Computed values

- zinc aluminum selenide (ZnAl₂Se₄) [#111], +1.5% uniaxial deformation along [110]: r2SCAN meta-GGA (remark: without LO-TO splitting) highest phonon wavenumber at q = 0 (without LO–TO splitting) 402 1/cm
- CaN₂Cl₂ [#12], (001) biaxial strain, ε_∥ = +2.4%, ε_⊥ = 0: rVV10 (remark: without LO-TO splitting) highest phonon wavenumber at q = 0 (without LO–TO splitting) 2313 1/cm
- In₃Al₃P₂Sb₄ [#156]: DFT (PBEsol) (remark: without LO-TO splitting) highest phonon wavenumber at q = 0 (without LO–TO splitting) 411 1/cm
- CuSn intermetallic [#11]: HSE06 hybrid DFT (remark: without LO-TO splitting) highest phonon wavenumber at q = 0 (without LO–TO splitting) 194 1/cm
- Ge₂Sn₅C [#25]: PET-OMat-S (machine-learned potential) (remark: without LO-TO splitting) highest phonon wavenumber at q = 0 (without LO–TO splitting) 502 1/cm
- Na2CrOCl5 [Cm]: DFT (PBEsol) (remark: without LO-TO splitting) highest phonon wavenumber at q = 0 (without LO–TO splitting) 1007 1/cm
- ordered Ga₀.₆Al₀.₄As₀.₈Sb₀.₂ [#160], cell parameters taken from Ga₃Al₂P₄Sb: r2SCAN meta-GGA (remark: without LO-TO splitting) highest phonon wavenumber at q = 0 (without LO–TO splitting) 408 1/cm
- cinnabar (HgS) [P3221], +1.6% biaxial strain in the (11-20) plane: rVV10 (remark: without LO-TO splitting) highest phonon wavenumber at q = 0 (without LO–TO splitting) 312 1/cm [measured: unstrained HgS (P3121): highest zone-centre phonon = 342 cm⁻¹ (Raman and infrared spectroscopy)]
- ruthenium manganese telluride (RuMnTe₄) [#10]: rVV10 (remark: without LO-TO splitting) highest phonon wavenumber at q = 0 (without LO–TO splitting) 219 1/cm
- LiMgBN₂ [#119]: DFT (PBEsol) (remark: without LO-TO splitting) highest phonon wavenumber at q = 0 (without LO–TO splitting) 1709 1/cm
- potassium titanium niobium oxide (K₂TiNbO₆) [#225]: MACE-MPA-0 (machine-learned potential) (remark: without LO-TO splitting) highest phonon wavenumber at q = 0 (without LO–TO splitting) 773 1/cm
- Mo3Ru [Immm]: HSE06 hybrid DFT (remark: without LO-TO splitting) highest phonon wavenumber at q = 0 (without LO–TO splitting) 240 1/cm
- ordered Sn₀.₁Ge₀.₃Si₀.₆ [#119]: DFT-LDA (remark: without LO-TO splitting) highest phonon wavenumber at q = 0 (without LO–TO splitting) 477 1/cm
- Zr2CoSi2 [Immm]: MACE-MPA-0 (machine-learned potential) (remark: without LO-TO splitting) highest phonon wavenumber at q = 0 (without LO–TO splitting) 330 1/cm
- radium yttrium molybdenum oxide (Ra₂YMoO₆) [#225], -0.75% (001) biaxial strain: PET-MAD-S 1.6 (machine-learned potential) (remark: without LO-TO splitting) highest phonon wavenumber at q = 0 (without LO–TO splitting) 667 1/cm
- MgCN2 [P63/mmc]: r2SCAN meta-GGA (remark: without LO-TO splitting) highest phonon wavenumber at q = 0 (without LO–TO splitting) 2287 1/cm
- VPt [P4/mmm], -2% biaxial strain in the (001) plane: WC (remark: without LO-TO splitting) highest phonon wavenumber at q = 0 (without LO–TO splitting) 230 1/cm
- 2H delafossite silver aluminate, +1.5% uniaxial deformation along [11̄00]: DFT (PBEsol) (remark: without LO-TO splitting) highest phonon wavenumber at q = 0 (without LO–TO splitting) 776 1/cm [measured: unstrained AgAlO2 (3-layer polytype, R-3m): highest zone-centre phonon = 711 cm⁻¹ (powder, Raman)]
- calcium copper platinum silicide (CaCuPtSi₂) [#119], (001) biaxial strain, ε_∥ = +2.4%, ε_⊥ = 0: PET-OMAD-S (machine-learned potential) (remark: without LO-TO splitting) highest phonon wavenumber at q = 0 (without LO–TO splitting) 362 1/cm
- tetragonal hafnia, under +3.6% shear between [001] and [110]: r2SCAN meta-GGA (remark: without LO-TO splitting) highest phonon wavenumber at q = 0 (without LO–TO splitting) 677 1/cm [measured: unstrained HfO2 (monoclinic, P21/c): highest zone-centre phonon = 774 cm⁻¹ (highest Raman-active mode, Raman spectroscopy)]
- GaAsSSe₃ [#1]: DFT (PBEsol) (remark: without LO-TO splitting) highest phonon wavenumber at q = 0 (without LO–TO splitting) 371 1/cm
- ordered Cd₀.₅Zn₀.₅SiSb₀.₅P₁.₅ [#1], pressure: 2 GPa: HSE06 hybrid DFT (remark: without LO-TO splitting) highest phonon wavenumber at q = 0 (without LO–TO splitting) 497 1/cm
- cesium tin fluoride (CsSnF₃) [#161]: r2SCAN meta-GGA (remark: without LO-TO splitting) highest phonon wavenumber at q = 0 (without LO–TO splitting) 479 1/cm
- AuS₂I [#20]: r2SCAN+D4 (remark: without LO-TO splitting) highest phonon wavenumber at q = 0 (without LO–TO splitting) 623 1/cm
- TiAu2 [I4/mmm], +2.4% biaxial strain in the (100) plane, other dimensions held: MACE-MPA-0 (machine-learned potential) (remark: without LO-TO splitting) highest phonon wavenumber at q = 0 (without LO–TO splitting) 179 1/cm
- Gd₂AsO₂ [#139]: HSE06 hybrid DFT (remark: without LO-TO splitting) highest phonon wavenumber at q = 0 (without LO–TO splitting) 542 1/cm
- ZnTiGa₂ intermetallic [#123], cell parameters taken from MgTiGa₂: HSE03 (remark: without LO-TO splitting) highest phonon wavenumber at q = 0 (without LO–TO splitting) 237 1/cm
- MgBe5S2Te4 [P3m1], -3% uniaxial strain along [0001]: HSE06 hybrid DFT (remark: without LO-TO splitting) highest phonon wavenumber at q = 0 (without LO–TO splitting) 646 1/cm
- Sc2CdGa [Fm-3m], on the lattice of Sc2ZnGa: MACE-MPA-0 (machine-learned potential) (remark: without LO-TO splitting) highest phonon wavenumber at q = 0 (without LO–TO splitting) 222 1/cm
- YSi₂TaO₈ [#119]: DFT (PBEsol) (remark: without LO-TO splitting) highest phonon wavenumber at q = 0 (without LO–TO splitting) 1046 1/cm
- Ti₆SeO₅ [#189]: N12 (remark: without LO-TO splitting) highest phonon wavenumber at q = 0 (without LO–TO splitting) 496 1/cm
- MgTaAu2 [P4/mmm]: SevenNet-l3i5 (machine-learned potential) (remark: without LO-TO splitting) highest phonon wavenumber at q = 0 (without LO–TO splitting) 217 1/cm